Simulation summary

ZnLuAlTe4 (I-4); HSE; computed minimum direct band gap: 2.926 eV; hole effective mass (harmonic mean over directions): 1.497 m₀
Ge3Sn8C (P3m1); r²SCAN+rVV10 (remark: doubtful: it includes the strain energy of another functional's geometry); formation energy from the elements: 0.30 eV per atom
rhombohedral Au₃CsRb₂Sb₂ (R3̄m); OFR2; hole effective mass (harmonic mean over directions): 0.487 m₀; median optical transition energy E_med: 3.059 eV
orthorhombic Cu₂GeTe₃ (Imm2), uniaxial [001] strain of -0.5%; r²SCAN; cell parameter a: 4.298 Å; lattice constant b: 12.66 Å; cell parameter along the c axis: 5.902 Å; mass density: 6.022 g/cm³; average nearest-neighbor distance: 2.565 Å; shortest Ge–neighbor distance in the first coordination shell: 2.615 Å [lab value: Cu2GeTe3 (Imm2): a = 4.212 Å (X-ray powder diffraction, on the paper's own axes); unstrained Cu2GeTe3 (phase not stated): density 5.95 g/cm³ (300 K)]
FeCo5Ga4 (P4/mmm), -0.8% biaxial strain in the (100) plane; GGA-PBEsol; net magnetic moment μ: 0.54 μ_B/atom
orthorhombic Co₅Mn₃ (Pmm2), (001) plane strained biaxially by +1.5%; GGA-PBEsol; average DOS within approximately ±0.2 eV of the Fermi level: 1.282 states/eV per atom; spin polarisation of the electronic states near the Fermi level: 9.51 %; highest spin moment of any atom: 1.125 μB; average in-plane stress (tensile positive): 8.223 GPa
tetragonal Cu₃Ti₂ (P4/nmm), [100], [001] shear strain component = +3.38%; PBEsol+DMFT; largest paramagnetic-state d-shell local moment at long times: 0.349 μB; maximum short-time (τ = 0) d-shell moment: 1.697 μB; quasiparticle mass enhancement 1/Z: 1.374
orthorhombic AgSbTl₂ (Amm2), pressurized to 1 GPa; SevenNet-l3i5 (machine-learned potential); V/N: 29.1 Å³ per atom
rhombohedral BiHf₂N (R3m); PET-OMAD-S (machine-learned potential) (remark: without LO-TO splitting); highest optical phonon frequency at Γ: 445 cm^-1
monoclinic AlNbO₇Sc₂ (Cm); r²SCAN; cell parameter a: 6.397 Å; lattice constant b: 8.875 Å; cell parameter along the c axis: 5.163 Å; mass density: 3.708 g/cm³; average nearest-neighbor distance: 1.859 Å
Ge3Si6C (R3m), +1% biaxial strain in the (0001) plane; HLE17; average DOS within approximately ±0.2 eV of the Fermi level: 0.039 states/eV per atom
monoclinic Br₄Cl₂CsLiTe (C2), pressurized to 4 GPa; PET-OMAD-S (machine-learned potential) (remark: doubtful: it relaxed to a cell whose proportions differ from the given one's by over 8%); V/N: 28.7 Å³ per atom
A15 IrTi₃ (Pm3̄n), uniaxial ε_[001] = +2%, ε_⊥ = 0; r²SCAN; average nearest-neighbor distance: 2.582 Å; shortest Ti–neighbor distance in the first coordination shell: 2.493 Å; maximum distance from Ti to its first-shell neighbors: 3.102 Å
hexagonal Ni₆ScZn (P6̄m2); SevenNet-l3i5 (machine-learned potential); elastic constant C44: 47.71 GPa; polycrystalline Poisson's ratio ν (Hill average): 0.369; longitudinal sound velocity v_l (polycrystalline): 5.388 km/s; polycrystalline shear wave velocity: 2.457 km/s; elastic-constant Debye temperature T_D: 360.1 K
Y3ZrIr2Rh2 (P4mm); vdW-DF-C09 (remark: doubtful: it includes the strain energy of another functional's geometry); formation energy from the elements: -0.84 eV per atom
orthorhombic Mo₅Ti (Cmmm); vdW-DF3-opt1; average DOS within approximately ±0.2 eV of the Fermi level: 0.479 states/eV per atom